Simulation summary

MoZrSe<sub>4</sub> [Pmmn, no. 59], with the lattice vectors of ZrMoS<sub>4</sub> by rVV10 (remark: without LO-TO splitting) => highest zone-center phonon 299 cm⁻¹
CaAl2La [Fm-3m] by BLYP (remark: without LO-TO splitting) => highest zone-center phonon 187 cm⁻¹
YLaCd<sub>4</sub> [F-43m, no. 216], with the lattice vectors of Mg<sub>4</sub>LaY by PET-OMAD-S (machine-learned potential) (remark: without LO-TO splitting) => highest zone-center phonon 147 cm⁻¹
NbTl<sub>2</sub>FrS<sub>4</sub> [I-42m, no. 121], +0.8% axial strain in the [110] direction by r²SCAN (remark: without LO-TO splitting) => highest zone-center phonon 418 cm⁻¹
MoScN<sub>3</sub> [Ama2, no. 40], biaxial ε<sub>∥</sub> = +1.5%, (100) plane by GGA-PBEsol (remark: without LO-TO splitting) => highest zone-center phonon 895 cm⁻¹
SnPtTe<sub>3</sub>S [P3m1, no. 156], +0.5% axial strain in the [11-20] direction by r2SCAN+D3(BJ) (remark: without LO-TO splitting) => highest zone-center phonon 249 cm⁻¹
ilmenite-type sodium niobate by r²SCAN (remark: without LO-TO splitting) => highest zone-center phonon 795 cm⁻¹
Ta<sub>2</sub>Nb<sub>2</sub>AsBi<sub>3</sub> [Pmm2, no. 25] by r²SCAN (remark: without LO-TO splitting) => highest zone-center phonon 229 cm⁻¹
L12 Co<sub>3</sub>Ti by r²SCAN (remark: doubtful; without LO-TO splitting) => highest zone-center phonon 301 cm⁻¹
AlAgRbF<sub>6</sub> [C2, no. 5] by r²SCAN (remark: without LO-TO splitting) => highest zone-center phonon 617 cm⁻¹
ZrSSe [P6<sub>3</sub>mc, no. 186] by rVV10 (remark: without LO-TO splitting) => highest zone-center phonon 308 cm⁻¹
AgC2N3 [Pnma] by r²SCAN (remark: without LO-TO splitting) => highest zone-center phonon 2353 cm⁻¹
NiPd<sub>2</sub>Ta [P4/mmm, no. 123], -3.6% biaxial strain in (001), no Poisson relaxation by HSE03 (remark: without LO-TO splitting) => highest zone-center phonon 271 cm⁻¹
InKO<sub>2</sub> [P6<sub>3</sub>/mmc, no. 194] by GGA-PBEsol (remark: without LO-TO splitting) => highest zone-center phonon 495 cm⁻¹
YRhAuCd [Pmmm] by HSE (remark: without LO-TO splitting) => highest zone-center phonon 171 cm⁻¹
Ba3SeTe2 [P-3m1] by r²SCAN (remark: without LO-TO splitting) => highest zone-center phonon 138 cm⁻¹
AgCuS<sub>4</sub>O<sub>10</sub> [P-1, no. 2], with the lattice vectors of CuAgSe<sub>4</sub>O<sub>10</sub> by r2SCAN+D3(BJ) (remark: without LO-TO splitting) => highest zone-center phonon 1081 cm⁻¹
Hg<sub>4</sub>CdSeTe<sub>4</sub> [R3m, no. 160], biaxial ε<sub>∥</sub> = +1.5%, (11-20) plane by Stillinger-Weber (force field) (remark: without LO-TO splitting) => highest zone-center phonon 215 cm⁻¹
zirconium germanate (ZrGeO<sub>4</sub>) [Cmmm, no. 65] by GGA-PBEsol (remark: without LO-TO splitting) => highest zone-center phonon 781 cm⁻¹; vs lab value: ZrGeO4 (I41/a): highest zone-centre phonon 802 cm⁻¹ (powder, Raman spectroscopy)
pyrochlore Lu2Ti2O7 [Fd-3m], at 3 GPa by r²SCAN (remark: without LO-TO splitting) => highest zone-center phonon 816 cm⁻¹
GaAgSc [P-6m2, no. 187] by PET-MAD-S 1.6 (machine-learned potential) (remark: without LO-TO splitting) => highest zone-center phonon 206 cm⁻¹
Heusler AlNi<sub>2</sub>Ta by HSE (remark: without LO-TO splitting) => highest zone-center phonon 302 cm⁻¹
NiCoHfSi<sub>3</sub> [R3m, no. 160] by HSE (remark: without LO-TO splitting) => highest zone-center phonon 348 cm⁻¹
AuMg<sub>2</sub>N [R3m, no. 160] by PET-OMAD-S (machine-learned potential) (remark: without LO-TO splitting) => highest zone-center phonon 515 cm⁻¹
PbSi<sub>5</sub>C<sub>2</sub> [Amm2, no. 38] by HSE (remark: without LO-TO splitting) => highest zone-center phonon 767 cm⁻¹
MgY2GeO6 [R-3] by SevenNet-l3i5 (machine-learned potential) (remark: without LO-TO splitting) => highest zone-center phonon 687 cm⁻¹
Bi<sub>2</sub>Mg<sub>2</sub>Sr [I4/mmm, no. 139], biaxial ε<sub>∥</sub> = +2%, (001) plane by PBEsol+D3 (remark: without LO-TO splitting) => highest zone-center phonon 257 cm⁻¹
Ag<sub>2</sub>CuAu<sub>3</sub> [C2/m, no. 12], +3% axial strain in the [010] direction by HSE (remark: without LO-TO splitting) => highest zone-center phonon 163 cm⁻¹
ZnMn<sub>3</sub>C [Pm-3m, no. 221], +2.4% biaxial strain in (110), no Poisson relaxation by HSE (remark: without LO-TO splitting) => highest zone-center phonon 597 cm⁻¹
titanium diselenide (TiSe<sub>2</sub>) [Pbca, no. 61] by GGA-PBEsol (remark: without LO-TO splitting) => highest zone-center phonon 284 cm⁻¹
BiYNa<sub>2</sub>Te<sub>4</sub> [P2/m, no. 10], biaxial ε<sub>∥</sub> = +1%, (100) plane by GGA-PBEsol (remark: without LO-TO splitting) => highest zone-center phonon 169 cm⁻¹
NbScCa<sub>2</sub>O<sub>6</sub> [Fm-3m, no. 225] by HSE (remark: without LO-TO splitting) => highest zone-center phonon 914 cm⁻¹